crystal	symmetry	case	theory	remark	result	lab value
Au2O3	Fdd2	(010) slab, 9.6 Å thick film	MACE-MPA-0 (machine-learned potential)	-	surface energy γ 0.96 J/m2	-
SiGe	C2/m	neutral H interstitial, 36-atom cell	GFN1-xTB (tight binding)	-	computed maximum gap around the Fermi energy 0.295 eV; computed energy separation between the highest filled and lowest empty states 0.000 eV	Si0.5Ge0.5 (alloy, amorphous): optical gap = 1.43 eV (film, hydrogenated a-Si,Ge:H, about 50 at.% Ge, magnetron sputtered, Tauc plot)
AgCdIn	Fmmm	(110) slab, 7.0 Å thick film	AM05	doubtful: it includes the strain energy of another functional's geometry	surface energy γ 0.81 J/m2	-
AgInTe2	R3m	(11-20) slab, 9.2 Å thick film	PET-OMAD-S (machine-learned potential)	-	surface energy γ 0.20 J/m2	-
InGa2P2As	Cm	neutral V_In, cell size N_atoms = 36	r²SCAN	-	average displacement of first-nearest-neighbor atoms away from the defect site -0.171 Å; largest displacement magnitude among host-lattice atoms 0.225 Å	-
Ag2TaNbO6	R-3	neutral Ta_Nb, cell size N_atoms = 40	HSE06@PBE	-	computed maximum gap around the Fermi energy 3.463 eV; computed energy separation between the highest filled and lowest empty states 3.463 eV	-
ScGe2SbTe5	P3m1	neutral Sb_Ge (site 2 of 2), vs. pure elements, 36 atoms/cell	rev-vdW-DF2	doubtful	energy of formation 0.71 eV	-
In3P2As	P3m1	neutral V_In (next to 3 As and 1 P), vs. pure elements, 24 atoms/cell	GGA-PBE	doubtful: it includes the strain energy of another functional's geometry	energy of formation 2.24 eV	-
HfSiGe	F222	-	GGA-PBEsol	-	volume 16.5 Å^3/atom	-
ordered Hf0.5Zr0.5N	C2/m	(010) slab, 8.1 Å thick film	revPBE	-	workfunction 2.62 eV	-
Al2NP	R3m	Te_P, on 1 of 7 sublattice sites	GGA-PBE	-	a 3.511 Å; lattice constant c 17.72 Å; average nearest-neighbor distance at the 4-coordinate dopant site 2.551 Å; change in average atomic volume 2.965 %	-
3R-NbS2	-	freestanding sheet, thickness of 2 layers	PBE+D3(BJ)	-	electronic DOS in a window of about ±0.2 eV centered on the Fermi energy 0.850 states/eV per atom	-
AlInGa2Cu2O8	Pm	-	GGA-PBE	-	electronic DOS in a window of about ±0.4 eV centered on the Fermi energy 0.324 states/eV per atom; DOS spin polarization near E_F -59.77 %; maximum local spin moment 0.589 Bohr magnetons; mixing enthalpy with respect to R3m InGaCuO4 and R3m AlGaCuO4 2.742 meV/atom	-
NiAl2	Immm	(001) slab, 12.0 Å thick film	DFT-LDA	-	surface energy γ 1.78 J/m2	-
galena (PbS)	-	-	GGA-PBEsol	-	G_Hill 32.22 GPa; modulus of elasticity (Hill average) 81.91 GPa; elastic constant C11 145.5 GPa; elastic constant C12 16.77 GPa; elastic constant C44 19.47 GPa; ν_VRH 0.271	shear modulus = 31.9 GPa (galena, 298 K, isotropic average), Young's modulus = 70.4 GPa (ultrasonic pulse echo), C11 = 124 GPa, C12 = 29.8 GPa (galena, single crystal, 298 K), C44 = 24.8 GPa (300 K), Poisson's ratio = 0.28 (rock salt, ultrasonic sound velocity)
ordered Sc0.5In0.5N	P4/mmm	(110) slab, 11.5 Å thick film	HSE	doubtful: the step to a band edge, which was taken from another method's bands, may not hold here	computed direct band gap 1.393 eV	-
BiSbSe2Te	P2/m	-	PBE+D3(BJ)	-	harmonic average of the effective mass of holes over crystal directions 0.126 m_e	-
Ag4Al3GaO8	R-3m	-	SevenNet-l3i5 (machine-learned potential)	-	elastic constant C44 15.78 GPa; highest Gamma-point phonon wavenumber of the calculated cell 652.6 cm^-1; mixing enthalpy with respect to R-3m AgGaO2 and R-3m AgAlO2 4.180 meV/atom; ν_VRH 0.349	-
sphalerite-type CdSe	-	-	PET-OMat-S+D3(BJ) (machine-learned potential)	-	E_f -0.55 eV/atom	CdSe (hexagonal, P63mc): formation enthalpy = -144.8 kJ/mol (298 K)
GaAlPN	Pmm2	neutral Ga_Al, vs. pure elements, 32 atoms/cell	RPBE	doubtful: it includes the strain energy of another functional's geometry	energy of formation 1.12 eV	-
rock-salt TiN	Fm-3m	(110) surface, 9.0 Å film	GGA-PBEsol	-	electronic DOS in a window of about ±0.2 eV centered on the Fermi energy 0.392 states/eV per atom	-
L12 AuCu3	Pm-3m	(111) surface, 8.6 Å film	GGA-PBE	-	workfunction 4.57 eV	-
M-YTaO4	C2/c	-	r²SCAN	-	volume 12.3 Å^3/atom	YTaO4 (P2/c): volume = 12.22 Å³/atom (diffraction)
Ga5AlSb6	C222	-	PBE+D3(BJ)	doubtful: it includes the strain energy of another functional's geometry	E_f -0.11 eV/atom	-
Ta2Si3C5	R3m	neutral V_C (site 2 of 5), cell size N_atoms = 40	GGA-PBEsol	-	average displacement of first-nearest-neighbor atoms away from the defect site -0.038 Å; largest displacement magnitude among host-lattice atoms 0.374 Å	-
Cu2CdSiSe4	I-4	neutral Se_i, cell size N_atoms = 32	GGA-PBEsol	-	largest displacement magnitude among host-lattice atoms 0.961 Å	-
NbMn	R-3m	(10-10) surface, 3.5 Å film	GGA-PBE	doubtful	workfunction 4.31 eV	-
MoGe2	Pnma	(001) slab, 4.3 Å thick film	GGA-PBEsol	-	workfunction 4.12 eV	-
Ti2CN	P4/mmm	(110) surface, 4.2 Å film	DFT-LDA	doubtful: it includes the strain energy of another functional's geometry	surface energy γ 2.00 J/m2	-
Sb4SSe3Te2	Cm	-	DFT-LDA	doubtful	average electron effective mass 0.53 m_e	-
Nb2Mo3	I4/mmm	(110) slab, 9.0 Å thick film	rev-vdW-DF2	-	computed energy gap 0.00 eV	-
Bi3SbS2Se4	Cm	-	r2SCAN+D3(BJ)	-	E_f -0.41 eV/atom	-